DFT results

Formula	Space group	Case	Method	Remark	Result	expt.
BaRhO6I	P312	at 10 GPa	PBEsol+DMFT	-	maximum dynamically screened moment of a d shell in the paramagnetic state 0.017 μ_B; maximum instantaneous local moment of a d shell 1.026 μ_B	-
low-temperature monoclinic barium bismuthate	P21/c	(001) biaxial strain, ε∥ = +3%, ε⊥ = 0	r²SCAN	-	elastic strain energy 23.43 meV atom⁻¹; mean in-plane stress σ∥ (positive = tensile) 7.377 GPa	-
NaBe2Zn2P3	R-3m	R-3m ordering, 100% unlike pairs	PBE0-1/3	doubtful: it includes the strain energy of another functional's geometry	energy relative to the R-3m ordering with 67% unlike pairs -22.49 meV atom⁻¹	-
C6H12Cl2HgN4O3	P-1	-	HSE06+D3	-	calculated smallest direct gap 4.424 eV	-
Ba2SnIn	Cm	-	HSE06	doubtful: it includes the strain energy of another functional's geometry	formation energy -0.51 eV atom⁻¹	-
NbVS4	C2/m	-	vdW-DF2	-	calculated energy band gap 0.00 eV	-
SrPdSb2O6	R3	-	r²SCAN	doubtful: two programs disagree under PBEsol	effective mass of electrons 1.14 m₀	-
Mg2GaAl3O8	R3m	+2.4% biaxial strain in the (10-10) plane, other dimensions held	HSE06	-	effective mass of electrons 0.34 m₀	-
Hg2Cd2SeTe3	P3m1	-	MACE-MPA-0 (machine-learned potential)	-	volume per atom 35.5 Å³/atom	-
Mg3La4Ge	P4/mmm	-	GGA-PBEsol	-	volume per atom 28.6 Å³/atom	-
rock-salt yttrium mononitride	Fm-3m	(110) biaxial strain, ε∥ = +1.6%, ε⊥ = 0	r²SCAN	-	calculated smallest direct gap 1.026 eV	unstrained YN (Fm-3m): smallest direct gap = 1.45 eV (powder, optical absorption edge)
C2H12B2N2	P21/c	-	G0W0+BSE	-	lowest direct exciton binding energy 1.331 eV; lowest dipole-allowed exciton energy 8.102 eV; n_BSE(589 nm) 1.641	-